Simulation summary

Within HSE06, monoclinic Na2AuGaF6 [C2/m] is found to have a calculated bandgap of 4.5 eV. Within PBEsol, tetragonal CaPd2SiP [I4mm] (+1% uniaxial deformation along [100], cell otherwise fixed) is found to have a N(E) within ~0.2 eV of E_F of 0.450 states/eV per atom, a strain energy E_s of 0.933 meV/atom and a uniaxial tensile stress (negative in compression) of 1.852 GPa. cubic CdYCu4 [F-43m] was studied in PET-MAD-S 1.6 (machine-learned potential), where its volume per atom equals 15 A^3/atom. Within r2SCAN, Sb2Te3 [R-3c] (-1% uniaxial strain along [1-100]) (remark: doubtful: the cells may differ in a second way, such as a distortion that only some of them made, so their differences needn't come from the stated change) is found to have a d_min(Sb–first shell) of 2.872 angstrom. cubic RhBiSe [P2_13] ((111) plane strained biaxially by +2%) was studied in HSE06, where its calculated direct band gap equals 1.035 eV, its strain energy E_s equals 9.947 meV/atom and its mean in-plane stress σ_∥ (positive = tensile) equals 3.858 GPa. hexagonal NaC [P-6m2] was studied in r2SCAN, where its calculated density equals 2.216 g/cm³, its mean distance to the closest neighbouring atom equals 2.550 angstrom, its unit-cell edge length a equals 2.756 angstrom, its c equals 3.985 angstrom and its minimum distance from Na to any other atom equals 2.550 angstrom. Experiment gives NaC (I41/acd) a density of 1.575 g/cm³ (288 K). Within r2SCAN, CsCl-type FeSi ((111) plane strained biaxially by +0.5%) is found to have a unit-cell edge length a of 2.731 angstrom, a calculated density of 6.841 g/cm³, a mean distance to the closest neighbouring atom of 2.350 angstrom, a d_min(Fe–first shell) of 2.350 angstrom, a longest Fe bond length in the first coordination shell of 2.370 angstrom and a (111) out-of-plane strain of -0.478 %. When FeSi (Pm-3m) is measured, a = 2.77 Å (film, X-ray diffraction). When unstrained FeSi (P213) is measured, the density is 6.1 g/cm³. Within PBEsol, monoclinic ordered In0.625Ga0.375P0.5As0.5 [Cm] (remark: doubtful: the gap is so narrow that the bands may be inverted) is found to have a harmonic mean of the directional hole effective masses of 0.067 m_0. Within r2SCAN+rVV10, Heusler TiCo2Ge is found to have a net magnetization of 0.5 μ_B/atom. Measurements on it find a saturation moment per atom of 0.4975 μB (polycrystal, 2 K, SQUID-VSM saturation magnetization). Within PBEsol, orthorhombic AgCu2PTe4 [Aem2] (remark: doubtful: it relaxed to a cell whose proportions differ from the given one's by over 8%) is found to have a volume per atom of 26 A^3/atom. Within PBEsol, orthorhombic Co4PtNiAl2 [Cmmm] is found to have a net magnetization of 0.7 μ_B/atom. Within r2SCAN, trigonal Ta2HfSiC4 [P3m1] (at the lattice parameters of Ta2TiSiC4) is found to have a N(E) within ~0.2 eV of E_F of 0.411 states/eV per atom, a Voigt–Reuss–Hill shear modulus of 55.50 GPa, an isotropic Young's modulus in the Voigt–Reuss–Hill (VRH) scheme of 154.4 GPa, a c11 of 350.6 GPa, a c12 of 170.1 GPa and a c13 of 209.7 GPa. monoclinic Ge2BiSbS6 [Cm] was studied in PBEsol, where its calculated density equals 5.197 g/cm³, its mean distance to the closest neighbouring atom equals 2.394 angstrom, its unit-cell edge length a equals 20.96 angstrom, its cell parameter along the b axis equals 3.850 angstrom, its c equals 5.399 angstrom and its β (conventional cell) equals 101.4 degrees. Within PET-OMAD-S+D3(BJ) (machine-learned potential), orthorhombic K2MgI4 [Cmmm] is found to have a volume per atom of 41 A^3/atom. Within PET-MAD-S 1.6 (machine-learned potential), Nb4Ru4CN3 [P-1] is found to have a B_0 of 271 GPa. Within r2SCAN, orthorhombic CsAuHgS2 [Cmme] is found to have a volume per atom of 30 A^3/atom. tetragonal MgFeCu2N [P4/mmm] was studied in r2SCAN, where its formation energy equals 0.1 eV atom⁻¹. orthorhombic WTiMo2S8 [Imm2] (+2.4% uniaxial deformation along [001]) was studied in r2SCAN+D3(BJ), where its unit-cell edge length a equals 3.177 angstrom, its cell parameter along the b axis equals 24.29 angstrom, its c equals 5.714 angstrom, its calculated density equals 5.123 g/cm³, its mean distance to the closest neighbouring atom equals 2.401 angstrom and its d_min(Mo–first shell) equals 2.405 angstrom. AuPd2SnBi [P3m1] was studied in PBEsol, where its lowest optical phonon frequency at Γ (imaginary shown as negative) equals 50.22 cm^-1, its 589 nm reflectivity equals 69.31 %, its real refractive index (589 nm) equals 2.469, its extinction coefficient k at 589 nm equals 4.488, its real refractive index (193 nm) equals 0.997 and its extinction coefficient k at 193 nm equals 1.630. Within PBEsol, monoclinic C4H10Cl2N6O4Zn [P2_1/c] (pressure: 4 GPa) (remark: without LO-TO splitting) is found to have a highest Γ-point phonon frequency of 3401 cm^-1. SrCuSeF [P4/nmm] (-0.75% biaxial strain in the (001) plane) was studied in r2SCAN, where its 50th-percentile optical transition energy equals 6.140 eV, its strain energy E_s equals 0.790 meV/atom and its mean in-plane stress σ_∥ (positive = tensile) equals -0.832 GPa. Within r2SCAN, orthorhombic WAu3 [Pmmn] (+1.5% uniaxial deformation along [010]) is found to have a calculated bandgap of 0.0 eV. Within evGW+BSE, rhombohedral NiMoF6 [R-3] (+1.2% uniaxial deformation along [0001]) is found to have an E_b (lowest direct exciton) of 3.237 eV and an energy of the first bright exciton of 3.917 eV. Within HSE06, rhombohedral ordered YP0.8Sb0.2 [R-3m] is found to have a calculated bandgap of 0.0 eV. Within r2SCAN, trigonal TiSn4C5 [P3m1] is found to have a conduction-band effective mass of 0.71 m_0. Mn6ZnSn [P-6m2] was studied in r2SCAN (remark: not the ground state), where its N(E) within ~0.2 eV of E_F equals 0.929 states/eV per atom, its spin polarisation in the vicinity of the Fermi level equals 5.28 % and its largest local magnetic moment (spin contribution) equals 2.600 μ_B. orthorhombic Cr3Fe [Cmcm] was studied in PET-OMat-S (machine-learned potential) (remark: without LO-TO splitting), where its highest Γ-point phonon frequency equals 316 cm^-1. Within HSE06, tetragonal GeSe2 [P4_12_12] is found to have a calculated bandgap of 2.0 eV. In experiments on GeSe2 (amorphous, glass), the optical gap is 2.24 eV (approximate). Within LDA, trigonal AgIrS2 [P-3m1] (remark: doubtful: it relaxed to a cell whose proportions differ from the given one's by over 8%) is found to have a formation energy of -0.3 eV atom⁻¹. Within r2SCAN, monoclinic Cu2ZnGa2S5 [Cm] is found to have a conduction-band effective mass of 0.18 m_0. rhombohedral LaY3Hf4O14 [R-3m] ((0001) plane strained biaxially by -0.5%) was studied in PBEsol, where its volume per atom equals 13 A^3/atom. Within PET-MAD-S 1.6 (machine-learned potential), trigonal ordered Cd0.5Hg0.5S0.25Se0.75 [P3m1] (remark: without LO-TO splitting) is found to have a highest Γ-point phonon frequency of 259 cm^-1.